DFT results

the gallium scandium nitride Ga$_{2}$ScN$_{3}$ (P6$_{3}$mc) (uniaxially strained by +0.8% along [11-20]) was studied in CHGNet 0.3.0+D3(BJ) (machine-learned potential), where its strain energy per atom equals 0.283 meV per atom and its axial stress under uniaxial loading (tensile positive) equals 0.895 GPa.
YBiO$_{2}$Te (I4mm) was studied in r2SCAN (remark: doubtful: it includes the strain energy of another functional's geometry), where its formation energy equals -2.1 eV atom⁻¹.
the tantalum niobium chromium nitride TaNb$_{3}$CrN$_{5}$ (R3m) (at 4 gigapascals) was studied in PBEsol, where its density of states within about 0.2 eV of the Fermi energy equals 0.456 states/eV per atom, its spin polarization near E$_{F}$ equals 2.74 % and its largest local spin magnetic moment μ$_{spin}$ equals 1.729 Bohr magnetons.
Within GW (G0W0 from PBE), MoSeTe (R3m) is found to have a calculated E$_{g}$ of 0.8 eV.
Pt$_{2}$CuAl intermetallic (P4/mmm) was studied in PBE, where its unit-cell parameter a equals 4.001 Å, its c equals 3.539 Å, its crystallographic density D$_{x}$ equals 14.09 g cm⁻³ and its mean nearest-neighbour distance equals 2.671 Å.
Within PBE, the vanadium aluminum germanide V$_{2}$Al$_{5}$Ge$_{5}$ (Cmcm) is found to have a largest local spin magnetic moment μ$_{spin}$ of 0.000 Bohr magnetons.
PtCo2NiB4 (Pm) (-1% biaxial strain in the (100) plane) was studied in r2SCAN, where its unit-cell parameter a equals 3.998 Å, its b-axis length equals 3.019 Å, its c equals 5.593 Å, its crystallographic density D$_{x}$ equals 10.21 g cm⁻³, its mean nearest-neighbour distance equals 1.959 Å and its shortest bond length from Ni to its first coordination sphere equals 2.080 Å.
barium manganite (BaMnO$_{3}$) (P6$_{3}$cm) was studied in PBEsol, where its net magnetization equals 0.6 μB per atom.
Within LDA, titanium nitride (TiN) (ε$_{biax}$ = -1.5% in the (001) plane) is found to have a lowest q = 0 optical phonon frequency ν$_{opt}$ (minus sign if imaginary) of 532.6 1/cm.
wurtzite MgTe (P63mc) (-2% biaxial strain in the (11-20) plane) was studied in PBE, where its mean atomic volume equals 34 Å³/atom. In the lab, unstrained MgTe (P63mc) shows a volume of 33.00 Å³/atom (diffraction).
Within r2SCAN, Hf$_{3}$Ge$_{3}$N$_{8}$ (R3) is found to have a calculated E$_{g}$ of 1.5 eV.
Within PBE+U, the lithium palladium chromium oxide LiPd$_{2}$CrO$_{4}$ (Pmmn) is found to have a formation energy of -1.4 eV atom⁻¹.
Cd$_{8}$S$_{4}$Se$_{3}$Te (Pm) (uniaxially strained by -1% along [001]) was studied in PBE, where its unit-cell parameter a equals 7.508 Å, its b-axis length equals 4.328 Å, its c equals 14.21 Å, its crystallographic density D$_{x}$ equals 5.080 g cm⁻³, its mean nearest-neighbour distance equals 2.606 Å and its shortest bond length from Cd to its first coordination sphere equals 2.546 Å.
Within PET-OMAD-S (machine-learned potential), In6GaSb7 (R3m) is found to have an elastic stiffness coefficient c$_{44}$ of 18.96 GPa.
omeiite (OsAs2) (Pnnm) (+1% biaxial strain in the (010) plane) was studied in HSE06@PBE, where its calculated E$_{g}$ equals 1.2 eV. In experiments on unstrained OsAs2 (Pnnm), the optical gap is 0.9 eV (298 K, approximate, diffuse reflectance).
the strontium calcium vanadium oxide SrCa$_{3}$V$_{2}$O$_{9}$ (P-3m1) was studied in PBE+U, where its unit-cell parameter a equals 5.504 Å and its c equals 8.072 Å.